DFT (PBE) gives Al2ScBN4 [P3m1, #156] a calculated lowest direct band-gap energy E_dir of 2.408 eV. DFT (PBE) predicts that BST 50/50 [Amm2, #38] (under biaxial strain of +3% in the (001) plane) has a calculated lowest direct band-gap energy E_dir of 2.439 eV. Experiment gives BaSrTi2O6 (alloy, Pm-3m) a smallest direct gap of 3.96 eV (film, optical transmittance). DFT (LDA) gives GaIn3N4 [Pm, #6] (under +2.4% shear between [010] and [100]) (remark: doubtful: the gap is so narrow that the bands may be crossed or inverted) a calculated lowest direct band-gap energy E_dir of 0.065 eV. DFT (PBE) gives WPbBa2O6 [I4/m, #87] (lattice parameters set to Ba2CaWO6 values) a calculated lowest direct band-gap energy E_dir of 1.509 eV.